DFT results

Task: estimate the DFT-r2SCAN result for Pd8Au2Al [C2/m].
Answer: phonon-limited resistivity at 300 K along the most conductive direction (r2SCAN) 10.33 uOhm cm

Q: What does DFT-r2SCAN give for orthorhombic Ti6ON2 [Pnnm] (spin-orbit: if heavy)?
A: The ρph(300 K) along the best-conducting direction (r2SCAN, SOC-corrected where applicable) is 19.20 uOhm cm, the ratio of worst-direction to best-direction resistivity in r2SCAN, after any SOC correction is 2.60, the phonon-limited resistivity at 77 K from the Ziman formula (r2SCAN, including any spin-orbit correction) is 2.16 uOhm cm, the r2SCAN phonon-limited temperature coefficient of resistivity α at 300 K with any correction for spin-orbit coupling is 0.447 % per K, the Drude transport lifetime τtr at T = 300 K is 16.67 fs and the r2SCAN plasma frequency is 3.04 eV.

Task: estimate the Meep, on r²SCAN result for cubic Ba3ZnO [Pm-3m].
Answer: polarization extinction ratio (PER) of the wire grid at 193 nm 2.0 dB and wire-grid polarizer transmittance at 193 nm 22 %

Q: What does DFT-r2SCAN give for the (112) tetragonal Pd2Ge surface [I4/mmm]?
A: The workfunction is 4.72 eV.

Task: estimate the DFT-r2SCAN result for the (110) surface of MoCr3 [Cmcm].
Answer: surface energy 2.97 J m⁻²

Q: What does DFT-r2SCAN give for orthorhombic KGd2CuS4 [Cmcm]?
A: The modulus of rigidity (G) is 33 GPa and the elastic modulus is 82 GPa.

Task: estimate the DFT-PBEsol result for orthorhombic Co7Ni3 [Amm2] (wavelength: 555, thickness: 10).
Answer: b* value -4, C* (CIE L*C*h) 4, flat-surface absorptance averaged over the solar spectrum 28 %, T_vis (daylight, 10 nm thick film) 15.9 %, photon-energy span of the hyperbolic band 0.00 eV and polarization contrast in reflectance at 555 nm 1 points

Q: What does r²SCAN+U give for tetragonal ZnNiGeO4 [P4122]?
A: The modulus of rigidity (G) is 83 GPa and the elastic modulus is 218 GPa.

Task: estimate the r²SCAN+rVV10 result for trigonal In3Te2 [P-3m1].
Answer: total magnetic moment per atom 0.00 μB per atom

Q: What does r²SCAN0 give for Ba2Ge3O8 [P21/c]?
A: The cell volume per atom is 16.8 A^3/atom.

Task: estimate the r²SCAN0 result for tetragonal double perovskite barium yttrium tantalate.
Answer: computed electronic band gap 6.23 eV
Measurements on Ba2YTaO6 (Fm-3m) find a band gap of 4.6 eV (powder, diffuse reflectance).

Task: estimate the DFT-r2SCAN result for tetragonal Ta3Si2 [P4/mbm].
Answer: ωp,mid/ωp,max (principal values) 1, flat-surface absorptance averaged over the solar spectrum 42 %, localised surface plasmon Q factor (−ε1/ε2) for 1550 nm light 0.33, reflectance at 1550 nm 73 % and polarization contrast in reflectance at 1550 nm 7 points

Q: What does DFT-r2SCAN give for orthorhombic Mo3B4 [Immm]?
A: The density is 8.17 g cm⁻³, the energy relative to competing phases is 61 meV atom⁻¹, the cohesive energy of the solid is 6.36 eV per atom and the D(EF) is 0.43 per eV per atom.

Task: estimate the DFT-HSE06 result for tetragonal AgMg2GaTe4 [I-42m].
Answer: computed electronic band gap 2.15 eV

Q: What does DFT-r2SCAN give for monoclinic MgAuF5 [C2/c]?
A: The total magnetic moment per atom is 0.00 μB per atom.

Q: What does DFT-HSE06 give for monoclinic NaInTi(PO4)2(SO4) [Cc]?
A: The computed lowest direct bandgap is 4.11 eV.

Task: estimate the DFT-HSE06 result for tetragonal Ca4MnTe5 [I-4].
Answer: computed lowest direct bandgap 3.43 eV and computed E_gap with SO coupling 3.19 eV

Q: What does DFT-r2SCAN give for the (11-1) surface of Sc5O [C2/c]?
A: The surface energy is 1.31 J m⁻².

Task: estimate the DFT-r2SCAN result for rhombohedral YRh4Ga3 [R-3m].
Answer: total magnetic moment per atom 0.00 μB per atom

Q: What does DFT-r2SCAN give for barium tetragermanate-type BaSi4O9 [P321]?
A: The total magnetic moment per atom is 0.00 μB per atom.

Task: estimate the DFT-r2SCAN result for MgMnTe2 [P-4m2].
Answer: cutoff MFP giving half of the total lattice thermal conductivity at 300 K by the BTE with the r2SCAN meta-GGA 274.9 nm, four-phonon contribution to the total scattering rate of heat-carrying phonons at 300 K (BTE, r2SCAN) 27.7 % and r2SCAN isotope effect P = (κ_pure − κ_nat)/κ_nat on the lattice thermal conductivity at 300 K 3.2 %

Task: estimate the r²SCAN, for the best-conducting or the mean polarisation result for monoclinic Nb6GeC3 [P21/m] (remark: above a zero of ε1 at 1.07 eV that is too damped to count).
Answer: energy ħω_pl of the lowest plasma resonance (highest-conductivity or mean polarisation) 21.40 eV

Q: What does r²SCAN+rVV10 give for the (110) cubic Sc3TlO surface [Pm-3m]?
A: The workfunction is 3.36 eV.

Q: What does r²SCAN+rVV10 give for hexagonal vanadium(IV) selenide [P-6m2]?
A: The cell volume per atom is 20.5 A^3/atom.